Simulation summary

## Zr₂N₂S (space group P6₃/mmc, #194)
PET-MAD-S 1.6 (machine-learned potential) results
volume: 14.6 Å³ per atom
measured: volume = 14.47 Å³/atom (diffraction)

## In₂AuCl₃ (space group P-3m1, #164), pressure: 1.5 GPa
PET-OMat-S (machine-learned potential) results
volume: 27.2 Å³ per atom

## HfSiO₄ (space group P312, #149)
SevenNet-0+D3(BJ) (machine-learned potential) results
volume: 23.2 Å³ per atom
measured: HfSiO4 (I41/amd): volume = 10.73 Å³/atom (diffraction)

## CO₂ (space group C2/c, #15)
PET-OMAD-S+D3(BJ) (machine-learned potential) results
volume: 7.6 Å³ per atom
measured: CO2 (Pa-3): volume = 14.82 Å³/atom (150 K, diffraction)

## ordered GaP₀.₅As₀.₅ (space group Pm, #6)
PBEsol results
volume: 21.3 Å³ per atom

## VMo₄Si₁₀ (space group I4/mmm, #139), pressure: 2.5 GPa
PET-OMAD-S (machine-learned potential) results
volume: 13.0 Å³ per atom

## ordered Sn₀.₂₅Ge₀.₇₅O₂ (space group P3m1, #156)
rigid-ion Morse (force field) results
volume: 22.6 Å³ per atom

## ordered Cd₀.₅Zn₀.₅Se₀.₅Te₀.₅ (space group P3m1, #156), -0.5% equibiaxial strain in (0001)
PBEsol results
volume: 27.9 Å³ per atom